DFT results

double perovskite Cs₂AgInBr₆, neutral silver on the indium site, 40-atom cell by DFT-r2SCAN → average outward breathing displacement of the defect's nearest neighbours 0.095 Å, maximum atomic displacement in the host lattice 0.095 Å
Sc2TaNbN4 in P-6m2, (11-20) surface, 6.2 Å film by DFT-PBEsol (remark: doubtful: it includes the strain energy of another functional's geometry) → E_surf 3.21 J/m2
(10-10) wurtzite GaN surface in P6₃mc, 11.2 Å film by HSE06@PBE → theoretical VBM–CBM gap 2.64 eV; vs expt.: bulk GaN (wurtzite, P63mc): band gap = 3.4 eV (optical)
ordered NiGe₀.₅Si₀.₅ in Pmm2 by PW91 (remark: doubtful: it includes the strain energy of another functional's geometry) → formation energy from the elements -0.28 eV/atom
V2AlC MAX phase in P63/mmc, (11-20) surface, 7.2 Å film by DFT-PBEsol → D(E) averaged from about 0.2 eV below to about 0.2 eV above EF 0.739 states/eV per atom
In₂Ga₂SSe₃ in Cm by PBE+D3(BJ) → unit-cell edge length a 16.32 Å, b-axis length 3.837 Å, lattice parameter c 6.689 Å, ρ_calc 5.105 g/cm^3, mean nearest-neighbour distance 2.481 Å, angle β between the conventional lattice vectors a and c 97.85 deg
Ni₄AlAs₃ in P-6m2, substitutional tin on the aluminum site, 1 in 4 by DFT-PBEsol → energy of substitution 0.46 eV
MgGe₂O₅ in Pc by PBE+D3 (remark: doubtful: it includes the strain energy of another functional's geometry) → formation energy from the elements -1.79 eV/atom
M'-YTaO₄, substitutional hafnium on the tantalum site, 1 in 4 by DFT-PBEsol → unit-cell edge length a 5.130 Å, b-axis length 5.399 Å, lattice parameter c 5.286 Å, average distance from the impurity site to the 6 nearest atoms 2.094 Å, relative change in mean atomic volume 0.205 %
(10-10) ordered Hf₀.₅Ti₀.₅N surface in P-3m1, 10.7 Å film by WC (remark: doubtful: it includes the strain energy of another functional's geometry) → E_surf 1.89 J/m2
Pb3Sn2S5 in C2/m, (010) surface, 11.7 Å film by SCAN (remark: doubtful: it includes the strain energy of another functional's geometry) → E_surf 0.11 J/m2
MgCuO2 in Pmn21, (100) surface, 6.6 Å film by DFT-PBEsol → ionisation energy 5.68 eV
(001) ZrGeO₄ surface in I4₁/a, 7.9 Å film by DFT-PBEsol → E_vac − E_CBM 3.62 eV
ZnIn₂ in I4/mcm by DFT-PBEsol → theoretical VBM–CBM gap 0.00 eV
In₄Ga₄AsP₇ in Pm by DFT-r2SCAN → conduction-band effective mass 0.09 m₀
(110) Li₄BaN₂ surface in I4₁/amd, 5.5 Å film by DFT-PBE → mean nearest-neighbour distance 1.998 Å, z_max − z_min of the slab's atomic positions 5.364 Å, minimum interatomic distance 1.810 Å
(10-10) TiReSi surface in P-62m, 19.7 Å film by DFT-PBE → theoretical VBM–CBM gap 0.00 eV
Nb6InPb in Pm-3 by PET-MAD-S 1.6 (machine-learned potential) → Hill-averaged shear modulus GH 51.69 GPa, modulus of elasticity (Hill average) 138.0 GPa, highest phonon frequency at q = 0 for the cell used in the calculation 196.3 1/cm, energy relative to the composition-weighted average of Nb₃Pb and Nb₃In in their Pm-3n forms -4.284 meV/atom, Poisson's ratio from the Hill-averaged bulk and shear moduli 0.335, polycrystalline longitudinal elastic wave velocity vl 4.664 km s⁻¹
ReMoO6 in P4mm by DFT-r2SCAN → D(E) averaged from about 0.4 eV below to about 0.4 eV above EF 0.172 states/eV per atom
Ta₃NbV₂AsP₅ in Cm by DFT-PBEsol → ρ_calc 8.954 g/cm^3, mean nearest-neighbour distance 2.456 Å, unit-cell edge length a 11.60 Å, b-axis length 3.269 Å, lattice parameter c 9.868 Å, angle β between the conventional lattice vectors a and c 106.4 deg
La₃Al₂GaO₉ in P-3m1 by DFT-PBE → unit-cell edge length a 5.437 Å, lattice parameter c 6.662 Å
anhydrite (CaSO₄) in Cmcm, neutral sulfur vacancy, 36-atom cell, from the pure elements by DFT (LDA) (remark: doubtful: it includes the strain energy of another functional's geometry) → formation enthalpy 13.76 eV
Li₃TaO₄ in Pmn2₁ by HSE06@PBE → theoretical largest gap near EF 6.980 eV, theoretical energy of the lowest unoccupied state relative to the highest occupied state 6.980 eV; vs expt.: Li3TaO4 (alloy, Fm-3m): band gap = 4.65 eV
(001) orthorhombic CsAgCl₂ surface, 11.6 Å film by DFT-PBE → E_vac − E_CBM 2.76 eV
NbP in I41md, neutral Nb interstitial, 36-atom cell, P-rich by DFT-PBE (remark: doubtful: it includes the strain energy of another functional's geometry) → formation enthalpy 7.85 eV
InAl3AsPSb2 in Cm by SevenNet-l3i5 (machine-learned potential) → B0 57 GPa
B27 FeB by DFT-r2SCAN → net magnetic moment μ 0.92 Bohr magnetons per atom; vs expt.: saturation moment per atom = 0.55 μB (beta-FeB type, 4 K, magnetometry)
Fe2CoPd in P4/mmm, (110) surface, 3.9 Å film by PET-OMat-S (machine-learned potential) → E_surf 1.97 J/m2
Na3Li3Cl4I2 in P2/m by DFT-PBEsol → formation energy from the elements -1.67 eV/atom
ZrN in P6₃/mmc by DFT (LDA) → unit-cell edge length a 3.148 Å, lattice parameter c 5.413 Å
Rb₄CaCd₃Cl₁₂ in Im-3m by RPBE → conduction-band effective mass 0.36 m₀
marcasite FeTe2 in Pnnm by DFT-PBEsol (remark: doubtful: the gap is so narrow that the bands may be crossed or inverted) → theoretical VBM–CBM gap 0.05 eV; vs expt.: band gap = 0.92 eV (marcasite, polycrystal, thermal gap, from data above 600 K)